DFT results

With r²SCANh, we obtain for UO3 (Pm-3m) a formation enthalpy of -3.3 eV per atom. As measured, UO3 (Pm-3m) has a formation enthalpy of -1209 kJ/mol (δ, 298.15 K).
With r²SCAN+rVV10, we obtain for Nb2O2F3 (C2/c) (remark: the magnetic order is undecided) a largest atomic magnetic moment of 0.21 μ_B, a magnetic polarization J of 0.00 T and an energy of the lowest non-ferromagnetic order relative to the ferromagnetic state of -1 meV per magnetic atom.
With DFT-r2SCAN, we obtain for the (10-1) surface plane of RbCr3O5 (P2_1/m) a r2SCAN energy change on adsorption of H2 without dissociation of -0.19 eV.
With DFT-r2SCAN, we obtain for V2WAu2C2 (P63/mmc) (remark: the magnetic order is undecided) a magnetization M of 0.0 Bohr magnetons per atom.
With r²SCAN+rVV10, we obtain for Bi2Mg15Te12 (R-3) a formation enthalpy of -0.8 eV per atom.
Calculations on the (11-1) surface plane of Pd3Ti2Ta2O12 (C2/m) with r²SCAN+U (remark: may be polar) yield a surface energy γ of 1.1 J m-2.
With r²SCAN+rVV10, we obtain for Hf2Te (C2/m) a shear modulus μ of 46 GPa and a Young's modulus (Y) of 118 GPa.
Calculations on Cu2Fe3S10 (P1) with DFT-r2SCAN yield a density of 4.76 g/cm³, a formation energy with respect to competing phases of 50 meV atom⁻¹, an E_coh per atom of 3.76 eV per atom and a density of states at the Fermi energy of 0.31 per eV per atom.
With DFT-r2SCAN, we obtain for Ru15Zn2Al (C2/m) a shear modulus μ of 159 GPa and a Young's modulus (Y) of 399 GPa.
Calculations on Pt4Sn4Te3S (R3) with r²SCAN+rVV10 yield a cell volume per atom of 22 Å³ per atom.
With DFT-r2SCAN, we obtain for CuNbO3 (R-3) a calculated lowest direct bandgap of 1.31 eV and a calculated band gap including spin-orbit coupling of 1.30 eV. As measured, CuNbO3 (C2/m) has a smallest direct gap of 2.09 eV (powder, diffuse reflectance). As measured, CuNbO3 (C2/m) has a band gap of 2.0 eV.
Calculations on IrGa2Al (P6_3/mmc) with DFT-r2SCAN yield a cell volume per atom of 16 Å³ per atom.
With r²SCAN, against HSE06's band edges, we obtain for hydrogen in an interstitial position in DyZnAsO (P4/nmm) (remark: 4f levels left out) a position of the defect's donor level below E_CBM of 1.15 eV, a min(E_T − E_V, E_C − E_T) for the deepest defect level of 0.61 eV, an acceptor level above the VBM of 0.61 eV and a formation energy of H_i⁺ at the VBM of 1.45 eV.
Calculations on the (40-1) surface of BaLaNi4In4 (P2/m) (no spin) with DFT-PBEsol yield a workfunction of 3.7 eV.
With DD-RSH-CAM, we obtain for V2O5 (C2/m) a calculated DD-RSH-CAM minimum direct gap minus fundamental gap of 0.16 eV.
With G0W0 with spin-orbit coupling, we obtain for SrBiO3 (P2_1/c) a calculated E_g of 1.2 eV.